{"formula": "Sn2Si5C4Ge3", "sg": "R3m", "case": "at 1.5 GPa", "xc": "r2SCAN+rVV10", "lattice parameter a [Å]": 3.180, "lattice constant c [Å]": 77.29, "volumetric mass density [g/cm^3]": 4.738, "mean nearest-neighbor separation [Å]": 2.091, "minimum distance from Si to its nearest neighbors [Å]": 1.795, "d_max from Si to its first coordination shell [Å]": 2.476}
{"formula": "C7H5Br2NO2", "sg": "P-1", "xc": "r2SCAN+D3(BJ)", "lattice parameter a [Å]": 4.284, "lattice parameter b [Å]": 8.678, "lattice constant c [Å]": 11.73, "volumetric mass density [g/cm^3]": 2.393, "mean nearest-neighbor separation [Å]": 1.238, "minimum distance from Br to its nearest neighbors [Å]": 1.892, "expt.": "a = 4.259, b = 8.674, c = 12.083 Å (single crystal, 293 K, single-crystal X-ray diffraction, on the paper's own axes)"}
{"formula": "Ti₆C₅S", "sg": "C2/m, monoclinic", "case": "P = 6 GPa", "xc": "r²SCAN", "lattice parameter a [Å]": 5.412, "lattice parameter b [Å]": 9.356, "lattice constant c [Å]": 5.390, "volumetric mass density [g/cm^3]": 4.903, "mean nearest-neighbor separation [Å]": 2.114, "minimum distance from Ti to its nearest neighbors [Å]": 2.062}
{"formula": "Al₃Y₃AgCuZn", "sg": "P6̄, hexagonal", "xc": "r²SCAN", "lattice parameter a [Å]": 7.127, "lattice constant c [Å]": 4.117, "volumetric mass density [g/cm^3]": 5.359, "mean nearest-neighbor separation [Å]": 2.761}
{"formula": "ordered Mo₀.₅W₂.₅Ir₂Ni", "sg": "Cm, monoclinic", "case": "+1.2% (001) biaxial strain", "xc": "r²SCAN", "lattice parameter a [Å]": 27.03, "lattice parameter b [Å]": 2.787, "lattice constant c [Å]": 4.725, "volumetric mass density [g/cm^3]": 18.04, "mean nearest-neighbor separation [Å]": 2.689, "minimum distance from Ni to its nearest neighbors [Å]": 2.633}
{"formula": "HfCuIr₂Co₂Al₂", "sg": "P4̄m2, tetragonal", "case": "-1.5% (001) biaxial strain", "xc": "r²SCAN", "lattice parameter a [Å]": 4.156, "lattice constant c [Å]": 6.119, "volumetric mass density [g/cm^3]": 12.54, "mean nearest-neighbor separation [Å]": 2.558, "minimum distance from Ir to its nearest neighbors [Å]": 2.546, "d_max from Ir to its first coordination shell [Å]": 3.198}
{"formula": "La4InGa3O12", "sg": "P-1", "xc": "r²SCAN", "lattice parameter a [Å]": 5.583, "lattice parameter b [Å]": 5.624, "lattice constant c [Å]": 7.941, "volumetric mass density [g/cm^3]": 7.138, "mean nearest-neighbor separation [Å]": 2.073}
{"formula": "MgAg4As2", "sg": "R-3m", "xc": "r²SCAN", "lattice parameter a [Å]": 4.580, "lattice constant c [Å]": 21.32, "volumetric mass density [g/cm^3]": 7.789, "mean nearest-neighbor separation [Å]": 2.747}
{"formula": "Ba₂LaSbO₆", "sg": "R3̄, rhombohedral", "case": "-0.5% (0001) biaxial strain", "xc": "GGA-PBEsol", "lattice parameter a [Å]": 6.084, "lattice constant c [Å]": 14.81, "volumetric mass density [g/cm^3]": 6.626, "mean nearest-neighbor separation [Å]": 2.181, "minimum distance from O to its nearest neighbors [Å]": 2.005, "d_max from O to its first coordination shell [Å]": 2.005}
{"formula": "FeCo₂Pt₄Ni", "sg": "P2/m, monoclinic", "case": "-1% (100) biaxial strain", "xc": "GGA-PBEsol", "lattice parameter a [Å]": 4.561, "lattice parameter b [Å]": 2.644, "lattice constant c [Å]": 8.714, "volumetric mass density [g/cm^3]": 16.31, "mean nearest-neighbor separation [Å]": 2.611, "minimum distance from Ni to its nearest neighbors [Å]": 2.618}
{"formula": "Cd₃SnS₃Te", "sg": "Amm2, orthorhombic", "xc": "r²SCAN", "lattice parameter a [Å]": 4.149, "lattice parameter b [Å]": 11.12, "lattice constant c [Å]": 8.280, "volumetric mass density [g/cm^3]": 5.908, "mean nearest-neighbor separation [Å]": 2.722}
{"formula": "Mn₄Cu₃Al", "sg": "Immm, orthorhombic", "xc": "r²SCAN", "lattice parameter a [Å]": 3.974, "lattice parameter b [Å]": 4.031, "volumetric mass density [g/cm^3]": 8.021, "mean nearest-neighbor separation [Å]": 2.349, "minimum distance from Mn to its nearest neighbors [Å]": 2.283, "d_max from Mn to its first coordination shell [Å]": 2.849}